Calculated properties

Q: What does PBE give for Li4PH (space group I41/a)?
A: The hole effective mass (harmonic mean over directions) is 1.316 m_e.

Q: What does PBE0 give for Ge<sub>3</sub>Si<sub>3</sub>N<sub>8</sub> (space group Pm) (P = 4 GPa)?
A: The calculated energy band gap is 5.77 eV.

Task: estimate the LDA result for rocksalt yttrium monobismuthide.
Answer: density of states N(E) averaged over approximately E<sub>F</sub> ± 0.2 eV 0.151 states/eV per atom, average Fermi velocity 7.774 10⁵ m/s, direction-averaged Drude plasma frequency 2.758 eV and (ρλ)_avg over directions 49.62 10⁻¹⁶ Ω m²

Task: estimate the LDA+SOC result for 1T-stannic selenide (-1% isotropic strain within the (0001) plane).
Answer: calculated direct band gap 0.854 eV
Measurements on unstrained SnSe2 (P-3m1) find a smallest direct gap of 1.62 eV (optical measurement).

Task: estimate the r²SCAN result for SrV<sub>2</sub>O<sub>4</sub> (space group Cmc2<sub>1</sub>).
Answer: net magnetization 0.57 μB per atom

Q: What does HSE06 give for TiSiC<sub>2</sub> (space group P3m1) (+2% equibiaxial strain in (0001), other strain components zero)?
A: The calculated direct band gap is 2.270 eV.

Q: What does PBEsol give for SrSnTi2O6 (space group P4/mmm)?
A: The softest optical mode frequency at q = 0 (negative if unstable) is -156.1 1/cm.

Task: estimate the LDA result for FeNiB<sub>2</sub> (space group Pmn2<sub>1</sub>) (-2% isotropic strain within the (001) plane).
Answer: strain-induced change in total energy 10.56 meV/atom and average in-plane stress (tensile positive) -11.55 GPa

Task: estimate the PBEsol result for β-titanium.
Answer: ρ<sub>calc</sub> 4.815 g/cm^3, mean nearest-neighbour (NN) spacing 2.778 Å, unit-cell parameter a 3.208 Å and average distance from the Ti site to its 8 nearest neighbors 2.778 Å
When Ti (Im-3m) is measured, the density is 4.4 g/cm³ (β, bcc, high-temperature phase) and a = 3.32 Å (β, bcc, above 880 C).

Task: estimate the PET-OMat-S (machine-learned potential) result for TiSi<sub>3</sub>Ge<sub>4</sub> (space group P-43m).
Answer: E<sub>f</sub> 0.23 eV/atom

Task: estimate the PBEsol result for cubic tetranickel nitride (+0.5% isotropic strain within the (110) plane).
Answer: density of states N(E) averaged over approximately E<sub>F</sub> ± 0.2 eV 1.536 states/eV per atom, spin polarization around the Fermi energy -47.44 %, maximum local spin moment 0.664 μB, strain-induced change in total energy 0.343 meV/atom and average in-plane stress (tensile positive) 1.477 GPa

Q: What does PBE give for AlCo<sub>3</sub> (space group P-6m2) (lattice fixed to that of FeCo<sub>3</sub>)?
A: The c-axis Drude plasma frequency is 4.531 eV, the (ρλ)_avg over directions is 9.682 10⁻¹⁶ Ω m², the in-plane ρλ product is 8.010 10⁻¹⁶ Ω m² and the bulk resistivity × MFP, c direction is 16.62 10⁻¹⁶ Ω m².

Task: estimate the PBEsol result for CoWP (space group Pnma) ([001], [100] shear strain component = +3.6%).
Answer: calculated energy band gap 0.00 eV

Task: estimate the PBE result for face-centered cubic gold.
Answer: volume 17.9 Å³ per atom
Experimentally, it has a volume of 16.88 Å³/atom (293 K, diffraction).

Task: estimate the GW (G0W0 from PBE) result for Cd<sub>2</sub>SeTe (space group P3m1) (+1.6% isotropic strain within the (0001) plane).
Answer: calculated energy band gap 0.86 eV

Task: estimate the PBE result for TaRuN<sub>2</sub> (space group P-6m2).
Answer: volume 10.7 Å³ per atom

Task: estimate the PBE result for B2 AuMg.
Answer: density of states N(E) averaged over approximately E<sub>F</sub> ± 0.2 eV 0.289 states/eV per atom

Task: estimate the PBE result for InScO<sub>3</sub> (space group P6<sub>3</sub>/mmc) (lattice fixed to that of InGaO<sub>3</sub>).
Answer: calculated direct band gap 2.799 eV

Task: estimate the optB88-vdW result for SrPbSn<sub>2</sub>O<sub>6</sub> (space group P4/mmm).
Answer: volume 14.2 Å³ per atom

Q: What does r²SCAN give for Ga<sub>2</sub>Al<sub>3</sub>Sb<sub>5</sub> (space group R3m)?
A: The calculated energy band gap is 0.89 eV.

Q: What does PBE give for TaNbAsP (space group Imm2) (remark: doubtful)?
A: The average Fermi velocity is 3.232 10⁵ m/s.

Q: What does PBE give for GeSb<sub>7</sub> (space group R3m)?
A: The volume is 30.8 Å³ per atom.

Q: What does r²SCAN give for Pt<sub>2</sub>LiZn (space group P4/mmm) (remark: without LO-TO splitting)?
A: The highest optical phonon frequency at Γ is 458 1/cm.

Task: estimate the PBE result for willemite-II Si3N4 (space group I-43d).
Answer: ρ<sub>calc</sub> 3.412 g/cm^3, mean nearest-neighbour (NN) spacing 1.756 Å, unit-cell parameter a 6.488 Å and average distance from the Si site to its 4 nearest neighbors 1.756 Å
Experimentally, Si3N4 (amorphous) has a density of 3.1 g/cm³ (298 K).

Q: What does PET-MAD-S 1.6 (machine-learned potential) give for rutile-type zirconium(IV) oxide (+2.4% isotropic strain within the (001) plane)?
A: The softest optical mode frequency at q = 0 (negative if unstable) is 125.1 1/cm.

Q: What does GW (G0W0 from PBE) give for LiCaSb (space group P4/nmm) (+1% isotropic strain within the (001) plane)?
A: The calculated direct band gap is 1.769 eV.

Task: estimate the PBEsol result for HfTi<sub>2</sub>Nb<sub>3</sub>N<sub>6</sub> (space group C2/m) (uniaxial strain ∥ [001]: +1%).
Answer: longest Nb–neighbour distance in the first coordination sphere 2.259 Å and average transverse strain -0.299 %

Q: What does PBEsol give for KBi2 (space group Fd-3m) (+3.6% biaxial strain in the (001) plane) (remark: doubtful)?
A: The density of states N(E) averaged over approximately E<sub>F</sub> ± 0.2 eV is 0.589 states/eV per atom.

Q: What does GFN1-xTB (tight binding) give for 2H-SiGe?
A: The volume is 23.2 Å³ per atom.

Q: What does MACE-MPA-0 (machine-learned potential) give for CoPt<sub>2</sub>RuSi<sub>4</sub> (space group Pm)?
A: The volume is 14.1 Å³ per atom.

Q: What does PBE give for Cu<sub>2</sub>HN (space group R3m) (remark: without LO-TO splitting)?
A: The highest optical phonon frequency at Γ is 2853 1/cm.

Task: estimate the LAK result for MnSe (space group R-3m) (at 4 GPa).
Answer: maximum local spin moment 4.326 μB